Simulation summary

Within vdW-DF-cx, MnFe2 (C2/m) (remark: doubtful: it includes the strain energy of another functional's geometry) is found to have a heat of formation of 0.00 eV/atom.

Ga3AlN4 (R-3m) was studied in DFT (PBEsol), where its heat of formation equals -0.45 eV/atom.

TaSi3C2Ge2 (Cmm2) was studied in DFT (r2SCAN), where its heat of formation equals 0.30 eV/atom.

BVC2 (P3m1) was studied in PW91 (remark: doubtful: it includes the strain energy of another functional's geometry), where its heat of formation equals 0.38 eV/atom.

Within vdW-DF2, Li2AgAl (Fm-3m) is found to have a heat of formation of -0.24 eV/atom.

Within vdW-DF-cx, WSSe (P-3m1) is found to have a heat of formation of -0.84 eV/atom.

Within DFT (PBE), VW (R-3m) (remark: doubtful: it includes the strain energy of another functional's geometry) is found to have a heat of formation of -0.06 eV/atom.

Cd2Hg2S3Te (P3m1) was studied in MACE-MPA-0 (machine-learned potential), where its heat of formation equals -0.32 eV/atom.

Within PET-OMat-S (machine-learned potential), Pd6Ge2Si (P-6) is found to have a heat of formation of -0.58 eV/atom.

In4O4SeS (P-6m2) was studied in r²SCAN+rVV10 (remark: doubtful: it includes the strain energy of another functional's geometry), where its heat of formation equals -1.41 eV/atom.

YTaO4 (P-4m2) was studied in DFT (PBE) (remark: doubtful: it includes the strain energy of another functional's geometry), where its heat of formation equals -3.03 eV/atom. Measurements on YTaO4 (M' monoclinic, P2/c) find a formation enthalpy of -2067 kJ/mol (powder, 298 K, oxide melt solution calorimetry with literature oxide enthalpies).

Within PET-OMat-S (machine-learned potential), Ta2TiVGe4 (P2/m) is found to have a heat of formation of -0.06 eV/atom.

CuGaTe2 (copper gallium ditelluride) (P4/mmm) was studied in DFT (PBE), where its heat of formation equals -0.03 eV/atom. In experiments on CuGaTe2 (I-42d), the formation enthalpy is -168.2 kJ/mol, or -0.4358 eV/atom.

Cs2HfF6 (caesium hexafluorohafnate) (P-3m1) was studied in revTPSS (remark: doubtful: it includes the strain energy of another functional's geometry), where its heat of formation equals -3.44 eV/atom.

CdZnSi2O6 (R3) was studied in DFT (PBE) (remark: doubtful: it includes the strain energy of another functional's geometry), where its heat of formation equals -2.04 eV/atom.

ZnGeO3 (zinc metagermanate) (R3m) was studied in r²SCAN+D3(BJ), where its heat of formation equals -1.46 eV/atom.